First-principles data

1. Sn$_{3}$Pt$_{2}$PdLa$_{2}$Ca in Amm2: r2SCAN meta-GGA volume per atom 23.3 Å3/atom
2. intermetallic Nb$_{3}$W$_{2}$Mo$_{2}$ in R$\bar{3}$m: r2SCAN meta-GGA volume per atom 16.6 Å3/atom
3. BaAu2Al2 in I4/mmm: r2SCAN meta-GGA volume per atom 23.5 Å3/atom
4. yttrium gallium germanide Y$_{2}$GaGe$_{2}$ in P4/mbm: r2SCAN meta-GGA volume per atom 21.7 Å3/atom
5. intermetallic TiCoPt$_{2}$ in P4/mmm: r2SCAN meta-GGA volume per atom 14.0 Å3/atom
6. intermetallic Mn$_{14}$FeGa in Cmmm: r2SCAN meta-GGA volume per atom 14.3 Å3/atom
7. nickel bismuth antimonide Ni$_{4}$BiSb$_{12}$ in Im$\bar{3}$: r2SCAN meta-GGA volume per atom 23.4 Å3/atom
8. calcium zinc oxide Ca$_{3}$ZnO in Pm$\bar{3}$m: r2SCAN meta-GGA volume per atom 22.2 Å3/atom
9. copper cadmium chloride Cu$_{2}$CdCl$_{4}$ in P$\bar{4}$2m: r2SCAN meta-GGA volume per atom 23.4 Å3/atom
10. intermetallic PdAl$_{7}$ in Cmcm: r2SCAN meta-GGA volume per atom 15.6 Å3/atom
11. intermetallic TiRhPtCu in Pmmm: r2SCAN meta-GGA volume per atom 13.8 Å3/atom
12. intermetallic LaPd$_{4}$Al in Cmmm: r2SCAN meta-GGA volume per atom 18.2 Å3/atom
13. Na2BiSnBr8 in P2/m: r2SCAN+rVV10 volume per atom 31.7 Å3/atom
14. strontium iron gold phosphide SrFeAuP in P4/nmm: r2SCAN meta-GGA volume per atom 20.5 Å3/atom
15. KNa2MnCl6 in P1: r2SCAN+U+rVV10 volume per atom 25.4 Å3/atom
16. BaPd4As2 in Cmmm: r2SCAN meta-GGA volume per atom 20.3 Å3/atom
17. TaMo in P4/nmm: r2SCAN meta-GGA volume per atom 16.7 Å3/atom
18. MoTeSe in R3m: r2SCAN+rVV10 volume per atom 23.1 Å3/atom
19. rubidium sodium iridium oxide Rb$_{3}$NaIr$_{2}$O$_{9}$ in P6$_{3}$/mmc: r2SCAN meta-GGA volume per atom 15.6 Å3/atom
20. intermetallic Sc$_{6}$Mn$_{2}$Sn in Immm: r2SCAN meta-GGA volume per atom 21.8 Å3/atom
21. potassium molybdenum bromide K$_{6}$MoBr$_{12}$ in R$\bar{3}$: r2SCAN+rVV10 volume per atom 41.6 Å3/atom
22. PuBr3Cl in Imma: r2SCAN+rVV10 volume per atom 33.1 Å3/atom
23. lanthanum palladium platinum germanide LaPdPtGe$_{2}$ in P4/nmm: r2SCAN meta-GGA volume per atom 19.5 Å3/atom
24. K3NaHf2Se6 in C2/m: r2SCAN+rVV10 volume per atom 26.5 Å3/atom
25. CaY2AlN in P4/mmm: r2SCAN meta-GGA volume per atom 22.1 Å3/atom
26. Ce$_{4}$PAt$_{5}$ in C2/m: r2SCAN+rVV10 volume per atom 37.8 Å3/atom
27. intermetallic BaCu$_{2}$Al$_{9}$ in I4$_{1}$/amd: r2SCAN meta-GGA volume per atom 17.6 Å3/atom
28. barium platinum antimonide Ba$_{5}$PtSb$_{2}$ in Pnma: r2SCAN+rVV10 volume per atom 38.8 Å3/atom
29. Gd$_{3}$CCl$_{3}$ in I4$_{1}$32: r2SCAN meta-GGA volume per atom 22.4 Å3/atom [experiment: volume = 22.09 Å³/atom (diffraction)]
30. cobalt gallium boride Co$_{21}$Ga$_{2}$B$_{6}$ in Fm$\bar{3}$m: r2SCAN meta-GGA volume per atom 9.7 Å3/atom
31. sodium nickel rhodium oxide Na$_{3}$NiRh$_{3}$O$_{8}$ in R$\bar{3}$m: r2SCAN+U volume per atom 11.2 Å3/atom
32. PdCuAl2 in P4/mmm: r2SCAN meta-GGA volume per atom 13.6 Å3/atom